DFT results

| formula | space group | case | method | remark | result | observed |
|---|---|---|---|---|---|---|
| tetragonal MoAs | I41md | - | r2SCAN+rVV10 | - | mass density 8.83 g/cm^3; cohesive energy E_c 4.79 eV per atom; electronic density of states at the Fermi level N(E_F) 0.656 per eV per atom | - |
| hexagonal GaSr3N3 | P63/m | - | a calculation of effective masses (r2SCAN on HSE06's structure, without spin-orbit coupling) | - | smallest principal effective mass of holes 0.72 m0; m_h* along the heaviest direction 12.07 m0; separation ΔE between the top valence band and the next lower band at the hole band edge 0.11 eV; smallest vertical gap to the next band up among states near the conduction band edge 1.35 eV; minimum VB1–VB2 splitting over states near the VBM 0.00 eV; mean m* of the heavier charge carrier (r²SCAN) 1.94 m0 | - |
| monoclinic Zn3MgLiP3 | Cm | - | r²SCAN | - | mass density 3.78 g/cm^3; E_compound − E_competing phases 33 meV/atom; cohesive energy E_c 2.75 eV per atom | - |
| CaAgBi | Pnnm | - | HSE06 with spin-orbit coupling | - | E_g (HSE06+SOC) 0.00 eV; topologically nontrivial band gap calculated with HSE06 0.00 eV | - |
| La2ZnSi3O10 | P-1 | - | r²SCAN | without LO-TO splitting | ω_max(Γ) 970 1/cm | - |
| hexagonal Al2Os3Th | P6/mmm | - | r²SCAN | the magnetic order is undecided | highest magnetic moment on any atom 0.53 Bohr magnetons; μ_0M 0.00 T; abs((N_↑ − N_↓)/(N_↑ + N_↓)) at E_F 0.0 %; ferromagnetic stabilization energy relative to the lowest competing magnetic order -2 meV per magnetic atom | - |
| tetragonal Cd2Mg6Sr | P4/mmm | - | r²SCAN | - | formation energy -0.13 eV per atom | - |
| triclinic Ti6Cd6TeO20 | P1 | - | at 0 K, r2SCAN | - | largest clamped electro-optic coefficient 29.88 pm/V; largest n³r at constant strain 354.3 pm/V; best-direction ratio of clamped n³r to the dielectric constant along the field 10.15 pm/V | - |
| orthorhombic Li6GeSi2O9 | Cmc21 | - | r²SCAN | - | formation energy -2.53 eV per atom | - |
| trigonal Ga2MgSe4 | P-3m1 | - | HSE | - | calculated minimum vertical gap between the valence and conduction bands 1.27 eV | Ga2MgSe4 (defect chalcopyrite-like, tetragonal, I-4): band gap 2.96 eV (powder, 300 K, UV-Vis-NIR diffuse reflectance) |
| monoclinic Cd2Ba3Sb4 | C2/m | - | r2SCAN+rVV10 | - | Q_LSP (−ε′/ε″) at 1064 nm 0.00; reflectance R at λ = 1064 nm 32 %; visible light transmission (VLT) at 10 nm film thickness 29 %; reflectivity difference ΔR between polarisations at λ = 1064 nm 4 points | - |
| RbBr2 | C2/m | - | r²SCAN | - | high-frequency relative permittivity 3.40 | - |
| RhPd3Pt4P | Cmcm | - | a learned potential, on a structure that the potential relaxed and DFT didn't | - | volume after relaxation with a machine-learning interatomic potential instead of DFT 14.43 Å^3/atom; MLIP formation energy (MLIP-relaxed structure, no DFT relaxation) -0.192 eV per atom; MLP-predicted formation energy with respect to competing phases for a structure relaxed by the MLP only, without DFT 74 meV/atom | - |
| Li2In3 | P4/mmm | wavelength: 532, thickness: 10 | GGA-PBEsol | - | b* value 1; chroma C* 1; solar absorptance of a flat surface 15 %; visible light transmission (VLT) at 10 nm film thickness 20 %; spectral width of the hyperbolic region 0.00 eV; reflectivity difference ΔR between polarisations at λ = 532 nm 0 points | - |
| hexagonal ordered Hg0.5Zn1.5Al | P63/mmc | - | r²SCAN | - | mass density 7.54 g/cm^3; cohesive energy E_c 1.90 eV per atom; electronic density of states at the Fermi level N(E_F) 0.298 per eV per atom | - |
| orthorhombic Bi2S2IBr | Pmm2 | - | HSE06+D3 | - | calculated minimum vertical gap between the valence and conduction bands 1.88 eV; mass density 6.14 g/cm^3; E_compound − E_competing phases 79 meV/atom | - |
| LiMnO2 | I41/amd | - | r2SCAN+U | - | formation energy -2.15 eV per atom | LiMnO2 (Pmmn): formation enthalpy -839.4 kJ/mol (powder, 300 K) |
| orthorhombic ScSBr | Pmmn | - | G0W0 from r2SCAN, before the exciton | - | calculated G₀W₀ quasiparticle gap (excitonic effects neglected) 3.90 eV | - |
| perovskite WLaN3 | - | - | r²SCAN | without LO-TO splitting | ω_max(Γ) 983 1/cm | - |
| cubic ordered K0.5Na0.5H | Fd-3m | - | rev-vdW-DF2 | - | net spin moment 0.00 Bohr magnetons per atom | - |
| tetragonal BiBaRbBr2 | P4/nmm | - | r²SCAN | - | plasma energy (minimum over polarisation directions) 0.01 eV; solar absorptance of a flat surface 51 %; Q_LSP (−ε′/ε″) at 1064 nm 6.24; reflectance R at λ = 1064 nm 69 %; reflectivity difference ΔR between polarisations at λ = 1064 nm 74 points | - |
| trigonal V2Tl4O7 | P-3m1 | - | r²SCAN | - | volume 18.3 Å^3/atom | volume 18.17 Å³/atom (293 K, diffraction) |
| rhombohedral ScBiSr2O6 | R-3 | - | G0W0 with spin-orbit coupling | - | calculated band gap E_g 4.37 eV | - |
| vacancy-ordered double perovskite Cs2TeCl6 | Fm-3m | - | HSE | - | calculated minimum vertical gap between the valence and conduction bands 3.52 eV; calculated energy gap including spin-orbit interaction 3.17 eV | optical gap 2.51 eV (powder, optical absorption edge) |
| orthorhombic GaCdLi | Cmcm | - | r²SCAN | - | formation energy -0.19 eV per atom | - |
| ReTe2 | P21/c | - | r2SCAN+rVV10 | - | volume 23.0 Å^3/atom | - |
| Ta3Ru4Rh2B6 | P1 | - | GGA-PBE | - | volume 11.4 Å^3/atom | - |
| orthorhombic AuLu | Cmcm | - | phonons alone in PBEsol, at 300 K | - | 300 K mean free path of conduction electrons 6.8 nm | - |
| orthorhombic PbIF | Pnma | - | r2SCAN+rVV10 | - | net spin moment 0.00 Bohr magnetons per atom | - |
| hexagonal OsTc2 | P63/mmc | - | linear response in PBEsol | - | EPC constant λ 0.64 | - |
| PbSc2C MAX phase | - | - | linear response in r2SCAN | - | λ_ep (r2SCAN) 0.34 | - |
| monoclinic CuTeSeCl | P21/c | - | r2SCAN+rVV10, averaged at 300 K | - | avg. m_h* 2.26 m0 | - |